Computed values

According to PBEsol+D3(BJ), antifluorite magnesium silicide (-1% biaxial strain in the (111) plane) (remark: without LO-TO splitting) has a top optical phonon of 317 cm-1. When unstrained Mg2Si (Fm-3m) is measured, the highest zone-centre phonon is 266.9 cm⁻¹ (300 K, infrared-active TO mode).
According to GGA-PBEsol, In₇Zn₂ (space group #162) (on the lattice of In7Pb2) (remark: without LO-TO splitting) has a top optical phonon of 95 cm-1.
According to r²SCAN, cadmium oxide (space group #225) (-2.25% biaxial strain in the (110) plane) (remark: without LO-TO splitting) has a top optical phonon of 326 cm-1. Experimentally, unstrained CdO (rocksalt, Fm-3m) has a highest zone-centre phonon of 262 cm⁻¹ (infrared measurements).
At the r²SCAN level, CsH₂I₄K (space group #97) (at 1 GPa) (remark: without LO-TO splitting) shows a top optical phonon of 804 cm-1.